crystal  space group  system  theory  result  experimental value
CoCl2  -  nanosheet, +4% uniaxial strain along the shortest lattice vector, other dimensions fixed  GGA-PBE  maximum site-projected spin moment 2.471 Bohr magnetons; E_strained − E_unstrained 5.220 meV/atom; 2D uniaxial stress σ (positive in tension) 1.315 N/m  -
weberite-type Na2NiGaF7  -  -  r²SCAN  maximum site-projected spin moment 1.760 Bohr magnetons  -
Mn3Sn  P63/mmc, #194  (0001) biaxial strain, ε = +0.5%  GGA-PBE  maximum site-projected spin moment 1.826 Bohr magnetons  unstrained Mn3Sn (P63/mmc): ordered moment 3 μB (for Mn, by neutron diffraction)
Sr4Ti2MnO10  I4/mmm, #139  -  r²SCAN  maximum site-projected spin moment 2.820 Bohr magnetons  -
MnNiF4  Cmmm  -  revPBE  maximum site-projected spin moment 4.103 Bohr magnetons  -
shandite Co3Sn2S2  -  FM state  LDA+U  maximum site-projected spin moment 1.055 Bohr magnetons  Co3Sn2S2 (rhombohedral shandite, R-3m): ordered moment 0.3 μB (for Co, earlier transport measurements as cited)
Tl2Co2B2O7  P-31c, #163  -  r²SCAN  maximum site-projected spin moment 2.580 Bohr magnetons  -
LiFeMn2O6  R3, #146  -  HSE  maximum site-projected spin moment 3.899 Bohr magnetons  -